DFT results

PET-OMAD-S (machine-learned potential) gives Cd2Hg2SnS5 (space group #44) a formation enthalpy of -0.34 eV atom⁻¹.
r2SCAN gives ordered In0.4Ga0.4Al0.2As0.8P0.2 (space group #8) a formation enthalpy of -0.45 eV atom⁻¹.
AM05 gives ordered Cs0.5Rb0.5InCl3 (space group #8) (remark: doubtful: it includes the strain energy of another functional's geometry) a formation enthalpy of -1.41 eV atom⁻¹.
r2SCAN predicts that ordered NaBeSb0.5As0.5 (space group #164) ((2,2) superlattice) has a formation enthalpy of -0.38 eV atom⁻¹.
r2SCAN gives Hg4PbSe2Te3 (space group #119) a formation enthalpy of -0.20 eV atom⁻¹.
r2SCAN+D3(BJ) gives antimony oxysulfide (Sb2OS2) (space group #36) (remark: doubtful: it relaxed to a cell whose proportions differ from the given one's by over 8%) a formation enthalpy of -0.64 eV atom⁻¹.
LDA gives GaKSi (space group #194) (remark: doubtful: it includes the strain energy of another functional's geometry) a formation enthalpy of -0.13 eV atom⁻¹.
HSE06 predicts that ZrKO3 (space group #12) (remark: doubtful: two programs disagree under PBEsol) has a formation enthalpy of -2.58 eV atom⁻¹.
vdW-DF-C09 gives aluminum orthoniobate (AlNbO4) (space group #30) (remark: doubtful: it includes the strain energy of another functional's geometry) a formation enthalpy of -3.07 eV atom⁻¹.
PBEsol gives Ba2SrAl2AsP3 (space group Cm) a formation enthalpy of -0.98 eV atom⁻¹.
PBEsol predicts that copper germanium sulphide (Cu2GeS3) (space group #157) has a formation enthalpy of -0.28 eV atom⁻¹. As measured, Cu2GeS3 (Cc) has a formation enthalpy of -214 kJ/mol (by electromotive force measurements).
r2SCAN+SOC predicts that PtPd3Mg4Ca2 (space group #38) (remark: doubtful: it includes the strain energy of another functional's geometry) has a formation enthalpy of -0.63 eV atom⁻¹.
PBEsol predicts that ordered Cd0.75Zn0.25S (space group #160) has a formation enthalpy of -0.67 eV atom⁻¹.
optPBE-vdW gives Nb2Hf2N3 (space group #139) (remark: doubtful: it includes the strain energy of another functional's geometry) a formation enthalpy of -1.44 eV atom⁻¹.
MS2 predicts that ordered Sn0.125Ge0.75Si0.125 (space group #156) has a formation enthalpy of 0.07 eV atom⁻¹.
PBEsol gives D019 InTi3 (space group #194) a formation enthalpy of -0.17 eV atom⁻¹.